Computed values

compound; space group; case; method; result; observed
413 MAX phase Ti4AlN3; -; W_Al, with 25% tungsten; HSE; calculated energy gap between occupied and unoccupied states 0.000 eV; -
PbSe; C2/m; -; r2SCAN+rVV10; "polycrystalline shear modulus in the Voigt-Reuss-Hill approximation 12.26 GPa; E_VRH 31.29 GPa; Poisson's ratio (Hill) 0.277"; PbSe (Fm-3m): shear modulus 26.2 GPa (isotropic average of measured elastic constants), Young's modulus 65.2 GPa (300 K, ultrasonic pulse-echo), Poisson's ratio 0.29 (300 K, from measured sound speeds, ultrasonic pulse-echo)